Calculated properties

* TiMnFe4 (P3m1), double counting: fixed, bands: pbesol, kelvin: 600: PBEsol+DMFT at 600 K with a fixed double counting magnetic-ion contribution to the states at the poorer edge of the DMFT gap (0 if there is no gap or a wide band sets it) 0.00 %, mean persistent Mn moment (DMFT) 3.13 μ_B
* spinel MgCo2O4: r2SCAN calculated smallest direct gap 1.78 eV
* double perovskite Ba2CaOsO6: r2SCAN shear modulus μ 62 GPa, Young modulus 159 GPa
* Li2NiGe2 (I41/amd), (001) surface, non-spin-polarized: r2SCAN surface energy σ 0.76 J/m²
* LiNbO3-type LiTaO3: HSE06 calculated band gap 5.42 eV; vs experimental value: band gap = 4.71 eV (UV absorption edge)
* PdInSb (F-43m): r2SCAN+rVV10 density 8.52 g/cc, signed distance to the hull of all other phases (positive above) 38 meV per atom, cohesive energy 3.69 eV per atom, electronic DOS g(E_F) 0.31 per eV per atom
* cubic spinel ZnIn2O4: r2SCANh magnetization M 0.00 μB/atom
* chalcopyrite AgGaSe2 (I-42d): the RPA on the bulk modulus (on r2SCAN's orbitals) RPA bulk modulus 59.7 GPa; vs experimental value: bulk modulus = 65 GPa (chalcopyrite)
* Ca2SbH (P4/nmm): diffusion Monte Carlo on cohesion (with LDA's fixed nodes) DMC cohesive energy 3.17 eV per atom
* Gd3CuO6 (P-1): r2SCAN+U+rVV10 density 7.94 g/cc, signed distance to the hull of all other phases (positive above) 23 meV per atom
* Ca2LaTaO6 (P21): derived from the RPA on formation and cohesion (on r2SCAN's orbitals) formation energy per oxygen atom in the random phase approximation -5.69 eV
* Pt5Al3 (Pbam): r2SCAN V/N 14.5 Å3/atom
* L12 Fe3Ni (Pm-3m), (111) surface: r2SCAN workfunction 4.91 eV
* Ca2Pd4Ge3 (Cmce), (101) surface: r2SCAN workfunction 3.93 eV
* Mg2Nb2O7 (P21/c): G0W0 with spin-orbit coupling calculated band gap 5.22 eV
* AlI3 (C2/m): the RPA on formation and cohesion (on r2SCAN's orbitals) formation energy from exact exchange plus RPA correlation (EXX+RPA) -0.82 eV per atom, cohesive energy E_coh from ACFDT-RPA 2.51 eV per atom; vs experimental value: AlI3 (P21/c): formation enthalpy = -314.6 kJ/mol, or -0.8152 eV/atom (298.15 K), cohesive energy = 209 kcal/mol (298 K)